{"compound": "Pt3Pd12Cr", "space_group": "P4/mmm", "method": "r²SCAN", "computed band-gap energy [eV]": 0.00}
{"compound": "InAg2TlSe4", "space_group": "I-4", "method": "HSE", "computed band-gap energy [eV]": 0.41}
{"compound": "SnGaInF6", "space_group": "P3m1", "method": "r²SCAN+rVV10", "computed band-gap energy [eV]": 3.24}
{"compound": "EuAt2·2H2O", "space_group": "C2/c", "method": "HSE", "computed band-gap energy [eV]": 2.84}
{"compound": "RbMn5S8", "space_group": "P1", "method": "HSE", "computed band-gap energy [eV]": 0.99}
{"compound": "CaGeSe2", "space_group": "P4/mmm", "method": "HSE", "computed band-gap energy [eV]": 0.79}
{"compound": "WCuBa2O6", "space_group": "C2/m", "method": "HSE", "computed band-gap energy [eV]": 3.53}
{"compound": "Ba7SeS5", "space_group": "Cmcm", "method": "HSE", "computed band-gap energy [eV]": 0.00}
{"compound": "Sn5Fe3Y2", "space_group": "C2/m", "method": "r²SCAN", "computed band-gap energy [eV]": 0.00}
{"compound": "Na2KRbTe2", "space_group": "P4mm", "method": "HSE", "computed band-gap energy [eV]": 2.83}
{"compound": "IrGaB", "space_group": "Cmcm", "method": "r²SCAN", "computed band-gap energy [eV]": 0.00}
{"compound": "SnIn3Pd4", "space_group": "Im-3m", "method": "r²SCAN", "computed band-gap energy [eV]": 0.00}
{"compound": "NiLuKO3", "space_group": "Cmcm", "method": "HSE", "computed band-gap energy [eV]": 3.42}
{"compound": "Al9Cu2Ca", "space_group": "I4_1/amd", "method": "r²SCAN", "computed band-gap energy [eV]": 0.00}
{"compound": "ErDy2Tl3Te6", "space_group": "C2/m", "method": "r²SCAN+rVV10", "remark": "4f levels left out", "computed band-gap energy [eV]": 0.74}
{"compound": "CdSrNa2F6", "space_group": "P2_1/c", "method": "HSE", "computed band-gap energy [eV]": 6.79}
{"compound": "MgN2H6I2", "space_group": "C2/m", "method": "r²SCAN+rVV10", "computed band-gap energy [eV]": 4.26}
{"compound": "YAu6In", "space_group": "C2/m", "method": "HSE", "computed band-gap energy [eV]": 0.00}
{"compound": "PaTl4S4", "space_group": "C2/m", "method": "HSE", "computed band-gap energy [eV]": 1.55}
{"compound": "Ga2Pt4La3", "space_group": "C2/m", "method": "r²SCAN", "computed band-gap energy [eV]": 0.00}
{"compound": "AuRbSiS3", "space_group": "C2/m", "method": "r²SCAN+rVV10", "computed band-gap energy [eV]": 2.07}
{"compound": "SbTeI", "space_group": "C2/m", "method": "HSE", "computed band-gap energy [eV]": 1.20, "expt.": "SbTeI (phase not stated): optical gap = 1.28 eV (in the basal plane, E perpendicular to c)"}
{"compound": "fergusonite NbYO4", "method": "HSE", "computed band-gap energy [eV]": 5.24, "expt.": "optical gap = 4.4 eV (at an unstated temperature, from Tauc plots of transmittance, on a single crystal)"}
{"compound": "BeFeSi", "space_group": "I4mm", "method": "HSE", "computed band-gap energy [eV]": 1.53}
{"compound": "In2Ba3As4", "space_group": "C2/c", "method": "HSE", "computed band-gap energy [eV]": 1.39}
{"compound": "Pb2Br3Cl", "space_group": "C2/m", "method": "HSE", "computed band-gap energy [eV]": 3.87}
{"compound": "AgSeCl", "space_group": "C2/m", "method": "r²SCAN+rVV10", "computed band-gap energy [eV]": 0.00}
{"compound": "KHo(SO4)2·H2O", "space_group": "P2_1/c", "method": "HSE", "remark": "4f levels left out", "computed band-gap energy [eV]": 7.63}
{"compound": "C11H15ClN4", "space_group": "P2_1", "method": "HSE", "computed band-gap energy [eV]": 5.42}
{"compound": "AlZnHf2", "space_group": "Amm2", "method": "r²SCAN", "computed band-gap energy [eV]": 0.00}
{"compound": "CaSbF5", "space_group": "C2/c", "method": "HSE", "computed band-gap energy [eV]": 5.83}
{"compound": "Y4RuTe3", "space_group": "Cmmm", "method": "HSE", "computed band-gap energy [eV]": 0.00}